Simulation summary

[LDA] Cu2S2Se2W, 2D form, biaxial in-plane strain ε = -0.8% (remark: doubtful): E_vac − E_VBM = 5.75 eV
[LDA] tetragonal AlGaP2 (P-4m2, No. 115), -2.4% (100) biaxial strain, out-of-plane dimension fixed: orientationally averaged effective hole mass (harmonic average) = 0.275 m0
[r2SCAN] tetragonal GaN2Y (P4/mmm, No. 123): lowest optical phonon frequency at Γ (imaginary shown as negative) = -282.5 cm⁻¹
[PBE] tetragonal O6Sr2TiZr (I4/m, No. 87), at 4 GPa: computed Eg = 2.71 eV
[LDA] rhombohedral Co3PtS2Si (R-3m, No. 166): magnetic moment = 0.19 Bohr magnetons per atom
[r2SCAN] tetragonal InN4Sc2Y (I-4m2, No. 119): lowest optical phonon frequency at Γ (imaginary shown as negative) = 143.7 cm⁻¹
[HSE06@PBE] SnGeO4 (P21/c), +1% biaxial strain in the (001) plane, other dimensions held: computed Eg = 2.23 eV
[LDA] cubic O6Se2Sn (Pa-3, No. 205), +1.5% [001] uniaxial strain: computed Eg = 2.85 eV
[PBEsol] orthorhombic O4ScTa (Pnc2, No. 30), +1.6% [001] uniaxial strain: volume per atom = 11.6 A^3/atom
[PET-OMat-S (machine-learned potential)] anatase-type O2Sn, +3% axial strain along [001] at fixed cross-section: E_strained − E_unstrained = 7.123 meV per atom, σ (uniaxial, tension positive) = 5.257 GPa
[Stillinger-Weber (force field)] Cd2ZnTe3 (P3m1): VRH shear modulus G = 20.13 GPa, VRH-averaged elastic modulus E = 52.79 GPa, elastic stiffness coefficient c11 = 79.93 GPa, elastic stiffness coefficient c12 = 34.56 GPa, elastic stiffness coefficient c13 = 29.62 GPa, elastic stiffness coefficient c33 = 73.60 GPa
[PET-OMAD-S (machine-learned potential)] trigonal AuIn2P3 (P3m1, No. 156): E_form = 0.00 eV per atom
[HSE06@PBE] Zn2SSe (P3m1), -0.5% biaxial strain in the (0001) plane: computed minimum vertical band gap = 2.408 eV
[PBE] hexagonal N6NbTa5 (P-6, No. 174): E_form = -1.16 eV per atom
[LDA] fcc Cu: volume per atom = 11.1 A^3/atom; vs observed: volume = 11.79 Å³/atom (293 K, diffraction)
[PBEsol] MoCrSi2 (P21) (remark: doubtful): maximum local spin moment = 0.288 Bohr magnetons
[PBE] tetragonal HINaRb (P4mm, No. 99): elastic stiffness coefficient c11 = 23.49 GPa, elastic stiffness coefficient c12 = 5.07 GPa, elastic stiffness coefficient c13 = 4.25 GPa, elastic stiffness coefficient c33 = 24.57 GPa, elastic stiffness coefficient c44 = 0.16 GPa
[LDA] tetragonal O2Zr (P42/nmc, No. 137), +1.2% [110] uniaxial strain (remark: doubtful): orientationally averaged effective hole mass (harmonic average) = 1.453 m0
[BLYP] AlCu (P-6m2): near-Fermi-level density of states (DOS, window half-width ≈ 0.2 eV) = 0.274 states/eV per atom, mean Fermi velocity ⟨vF⟩ = 8.648 10⁵ m/s
[GLLB-SC] monoclinic HfS8Sn2Zr (C2/m, No. 12): computed Eg = 1.29 eV
[PBEsol] rhombohedral AsBiO6Ru2 (R3, No. 146): volume per atom = 11.5 A^3/atom
[PET-OMat-S (machine-learned potential)] ThCu4Al8 (I4/mmm): E_form = -0.29 eV per atom
[PBE] trigonal As4CMoV4 (P3m1, No. 156): volume per atom = 14.1 A^3/atom
[SCAN] monoclinic GeIn2O7Si (Cm, No. 8): me* = 0.30 m0
[PET-OMat-S (machine-learned potential)] rock-salt CV (Fm-3m, No. 225): VRH shear modulus G = 215.1 GPa, VRH-averaged elastic modulus E = 511.7 GPa, elastic stiffness coefficient c11 = 595.5 GPa, elastic stiffness coefficient c12 = 114.0 GPa, elastic stiffness coefficient c44 = 199.6 GPa, VRH Poisson's ratio = 0.189; vs observed: shear modulus = 157 GPa (298 K), Young's modulus = 430 GPa (cubic), Poisson's ratio = 0.22 (cubic)
[MACE-MPA-0 (machine-learned potential)] monoclinic MgO2Zn (Cm, No. 8), at 12 GPa: lowest optical phonon frequency at Γ (imaginary shown as negative) = 102.6 cm⁻¹
[PBEsol] anti-Ruddlesden-Popper OSb2Sr4 (I4/mmm, No. 139), fixed Sr4Bi2O cell: computed Eg = 0.92 eV
[PBEsol] tetragonal Cl3PY2 (P4/mmm, No. 123): lowest optical phonon frequency at Γ (imaginary shown as negative) = 34.53 cm⁻¹
[MACE-MPA-0 (machine-learned potential)] monoclinic CGeO8Si2 (C2, No. 5): volume per atom = 12.5 A^3/atom
[r2SCAN] TiSi (Cmmm): near-Fermi-level density of states (DOS, window half-width ≈ 0.2 eV) = 0.540 states/eV per atom, mean Fermi velocity ⟨vF⟩ = 4.818 10⁵ m/s
[PBE] CaMgSn2 (P4/mmm): computed Eg = 0.00 eV
[PBE] monoclinic Ga5InP6 (Cm, No. 8), +1.2% [100]/[001] shear strain: E_strained − E_unstrained = 0.371 meV per atom, shear stress component = 0.457 GPa